Simulation summary

Q: What does LDA give for Pd4Ag5 (C2/m) (+1.5% biaxial strain in the (001) plane, other dimensions held)?
A: The density of states within about 0.2 eV of the Fermi level is 0.366 states/eV per atom.

Q: What does r²SCAN give for Na2Fe2OSe2 (I4/mmm) (spins up-up-down-down)?
A: The magnetic moment is 0.00 μB per atom.

Task: estimate the HSE06 result for Hg2Tl4SeO (P2/m).
Answer: calculated band gap 0.00 eV

Task: estimate the LDA result for Y$_2$STeH$_2$ (P-3m1).
Answer: volume 16.2 Å³ per atom

Q: What does r2SCAN+SOC give for Nb$_3$TiGe$_2$Sn$_2$ (P3m1)?
A: The calculated band gap is 0.00 eV.

Task: estimate the r2SCAN+D3(BJ) result for C8H10N2O6 (P1).
Answer: volume 9.0 Å³ per atom
Measurements on it find a volume of 9.63 Å³/atom (293 K, diffraction).

Q: What does MACE-MPA-0 (machine-learned potential) give for CoRh (P4/nmm)?
A: The elastic constant C44 is 153.8 GPa, the Poisson's ratio (Hill average) is 0.287, the longitudinal speed of sound in a polycrystal is 6.077 km/s, the transverse speed of sound in a polycrystal is 3.321 km/s and the elastic Debye temperature is 471.4 K.

Task: estimate the r2SCAN+D3(BJ) result for C$_5$H$_5$Cl$_3$Zr (P2$_1$/m) (under 1.5 GPa).
Answer: volume 13.4 Å³ per atom

Task: estimate the MACE-MPA-0 (machine-learned potential) result for Sr2NiAg (P63/mmc).
Answer: formation energy -0.09 eV per atom

Q: What does r²SCAN give for Mo3Si4C7 (R3m) (at 2.5 GPa)?
A: The lattice constant a is 3.092 Å, the lattice constant c is 57.04 Å, the density is 5.108 g/cm³, the mean distance to the nearest neighbour is 1.909 Å, the shortest distance from C to its first shell of neighbours is 1.859 Å and the longest distance from C to its first shell of neighbours is 2.102 Å.

Q: What does M06-SX give for CsVCl3 (P63/mmc) (+1.5% biaxial strain in the (0001) plane, other dimensions held) (remark: doubtful: the run may have ended in a false, metastable or unconverged electronic or spin state)?
A: The magnetic moment is 0.50 μB per atom.

Q: What does MS-B86bl give for Pt$_2$NiGa (P4/mmm)?
A: The volume is 13.6 Å³ per atom.

Task: estimate the LDA (VWN) result for Ti$_3$Pd$_3$Si$_2$Ge (P-6).
Answer: density of states within about 0.2 eV of the Fermi level 0.564 states/eV per atom

Task: estimate the r²SCAN result for Sr$_2$HfSnO$_6$ (Fm-3m) (under 10 GPa).
Answer: electron effective mass 0.37 electron masses

Q: What does PBEsol+SOC give for HfZrRuNi (P4mm)?
A: The density of states within about 0.2 eV of the Fermi level is 0.768 states/eV per atom.

Task: estimate the GGA-PBEsol result for HfPdCdAl (F-43m).
Answer: density of states within about 0.2 eV of the Fermi level 0.360 states/eV per atom, mean Fermi velocity 6.511 10⁵ m/s, shear modulus (Hill average) 22.00 GPa, Young's modulus (Hill average) 62.61 GPa, elastic constant C11 143.5 GPa and elastic constant C12 132.1 GPa